Simulation summary

LiMnO2 [No. 14] / r2SCAN+U / formation enthalpy: -2.2 eV atom⁻¹ [measured: LiMnO2 (Pmmn): formation enthalpy = -839.4 kJ/mol (powder, 300 K)]